Simulation summary

Task: estimate the HSE06, as a correction to r²SCAN result for a (100) slab of Ag₂Nb₃O₇F₃ in P2₁.
Answer: HSE06 depth of the valence band maximum below the vacuum level 9.51 eV and EA (HSE06) 5.89 eV

Task: estimate the r²SCAN+rVV10 result for Ba₇Sb₂Te₄ in P1.
Answer: ρ 5.11 g cm⁻³ and E_coh 4.13 eV per atom

Q: What does r²SCAN+rVV10 give for a (111̄) slab of sodium mercury selenide (Na₂HgSe₂) in C2/m?
A: The γ_surf is 0.34 J/m².

Q: What does DFT (r2SCAN) give for cesium yttrium scandium telluride (CsYSc₂Te₄) in R3m?
A: The average volume per atom is 32.3 Å³ per atom.

Task: estimate the DFT (r2SCAN) result for Lu3BiS6 in Ia-3.
Answer: enthalpy of formation -1.82 eV per atom

Q: What does hybrid DFT (HSE06) give for Ag₇Hg₄AlSn₃TcTe₈Se₈ in P1?
A: The computed VBM–CBM gap is 0.56 eV.

Q: What does DFT (r2SCAN) give for intermetallic Y₇Co₆Al₅ in Pmc2₁?
A: The bulk modulus B0 is 72 GPa.

Task: estimate the DFT (r2SCAN) result for La2BiO2 in Cmme.
Answer: ρ 7.29 g cm⁻³, decomposition energy ΔEd (compound minus competing phases) 5 meV per atom, E_coh 6.09 eV per atom and DOS at the Fermi level 0.13 per eV per atom

Q: What does hybrid DFT (HSE06) give for potassium sodium strontium oxide (K₂Na₄Sr₁₂O₁₅) in I4/mmm?
A: The computed VBM–CBM gap is 3.40 eV.

Task: estimate the DFT (r2SCAN) result for interstitial H in MgTaN2 in I41/amd.
Answer: Eb of one added H atom -1.85 eV, effective volume of one added hydrogen atom 4.3 Å^3 and change in the cell's net magnetic moment due to a single hydrogen interstitial 0.00 Bohr magnetons

Task: estimate the the study of a defect (r²SCAN, against HSE06's band edges) result for hydrogen at an interstitial site in Mg₃Zn₃Te₃Se₂S in P3m1.
Answer: ΔEf of the defect at midgap under optimal growth conditions for its formation 1.25 eV

Q: What does DFT (r2SCAN) give for the (211) surface of WGa4 in Im-3m?
A: The γ_surf is 1.67 J/m².

Task: estimate the r²SCAN+U result for a neutral Mo vacancy in LiMoO2 in R-3m (Mo-rich).
Answer: formation enthalpy 1.69 eV

Q: What does DFT (r2SCAN) give for copper molybdenum selenide (Cu₂Mo₃Se₄) in P1̄?
A: The average volume per atom is 19.6 Å³ per atom.
Experimentally, it has a volume of 18.30 Å³/atom (173 K, diffraction).

Q: What does DFT (r2SCAN) give for Ti4Os2O in Fd-3m?
A: The ρ is 10.00 g cm⁻³, the E_coh is 6.58 eV per atom and the DOS at the Fermi level is 0.585 per eV per atom.

Task: estimate the DFT (r2SCAN) result for intermetallic BaIrZn₂ in Cmcm.
Answer: shear modulus G 20 GPa and E 54 GPa

Task: estimate the DFT (r2SCAN) result for LiLa₁₂Sn₂VO₂₄ in R3.
Answer: net magnetization 0.00 μ_B/atom

Q: What does r²SCAN+rVV10 give for a (101̄1) slab of Ir₂Si₃S₃ in R3̄ (remark: may be polar)?
A: The γ_surf is 1.46 J/m².

Q: What does DFT (r2SCAN) give for chromium niobium oxide (Cr₂NbO₃) in P4/mmm?
A: The shear modulus G is 115 GPa and the E is 293 GPa.

Task: estimate the DFT (PBEsol) result for platinum silicide (Pt₃Si) in C2/m.
Answer: net magnetization 0.00 μ_B/atom

Q: What does DFT (r2SCAN) give for PbZn2O4 in Cmmm?
A: The bulk modulus B0 is 148 GPa.

Task: estimate the DFT (r2SCAN) result for the neutral oxygen vacancy in silver lead zinc oxide (Ag₃PbZn₂O₆) in C2/m.
Answer: total magnetic moment change ΔM upon vacancy formation 0.00 Bohr magnetons

Task: estimate the hybrid DFT (HSE06) result for Rb₃CuZn₂Mo₄O₁₆ in I4̄2d.
Answer: computed VBM–CBM gap 3.26 eV

Q: What does DFT (r2SCAN) give for Nb₂CBi₂ in P3̄m1?
A: The enthalpy of formation is -0.32 eV per atom.